{"compound": "RbNa3", "space_group": "Fm-3m", "method": "PBEsol", "energy of formation [eV/atom]": 0.0}
{"compound": "SnO2", "space_group": "P3121", "experiment": "SnO2 (P42/mnm): volume = 11.92 Å³/atom (diffraction)", "method": "PBE", "volume [Å³/atom]": 18}
{"compound": "Ir4Cd(10-11) slab", "space_group": "No. 166", "system": "thickness t = 4.7 Å", "method": "PBEsol", "work function [eV]": 5.1}
{"compound": "SnGeO4(100) slab", "space_group": "No. 65", "system": "thickness t = 6.5 Å", "method": "PBEsol", "surface energy [J/m2]": 1.0}
{"compound": "BaRh2AsP(100) slab", "space_group": "No. 107", "system": "thickness t = 7.9 Å", "method": "PBEsol", "mean distance to the nearest neighbour [Å]": 2.511, "distance between the film's outermost nuclei [Å]": 6.903, "shortest distance between two atoms [Å]": 2.249}
{"compound": "ScGaN2(11-20) slab", "space_group": "No. 156", "system": "thickness t = 10.2 Å", "method": "PBEsol", "electron affinity [eV]": 2.3}
{"compound": "Al2NP(11-20) slab", "space_group": "No. 160", "system": "thickness t = 3.5 Å", "method": "PBE+D3(BJ)", "ionization energy [eV]": 5.9}
{"compound": "Ru (ruthenium)", "space_group": "No. 225", "system": "neutral C interstitial, 27 atoms per supercell", "method": "PBE", "density of states within about 0.4 eV of the Fermi level [states/eV per atom]": 1.014}
{"compound": "Al3BP4(010) slab", "space_group": "No. 8", "system": "thickness t = 7.4 Å", "method": "PBE+D3(BJ)", "electron affinity [eV]": 3.8}
{"compound": "ZrGeTe4(110) slab", "space_group": "No. 36", "system": "thickness t = 7.7 Å", "method": "PBE", "theoretical smallest direct gap [eV]": 0.463}
{"compound": "ScInGeSiO7", "space_group": "No. 1", "method": "PBEsol", "remark": "doubtful", "hole mass (harmonic mean over directions) [m_e]": 2.003}
{"compound": "SrPdPtAs2(110) slab", "space_group": "No. 129", "system": "thickness t = 8.9 Å", "method": "PBE", "density of states within about 0.2 eV of the Fermi level [states/eV per atom]": 0.446}
{"compound": "ZnSn3O4", "space_group": "I4mm", "system": "sheet, 2 layers", "method": "r2SCAN+D3(BJ)", "mean electron mass [m_e]": 0.79}
{"compound": "Mg2Pt3O8(0001) slab", "space_group": "No. 166", "system": "thickness t = 4.8 Å", "method": "HSE06@PBE", "theoretical band gap [eV]": 3.4}
{"compound": "Si4GeC3", "space_group": "No. 215", "system": "neutral Si monovacancy, 32 atoms per supercell", "method": "PBE", "density of states within about 0.4 eV of the Fermi level [states/eV per atom]": 0.134}
{"compound": "InSn(010) slab", "space_group": "No. 12", "system": "thickness t = 9.9 Å", "method": "SevenNet-l3i5 (machine-learned potential)", "surface energy [J/m2]": 0.2}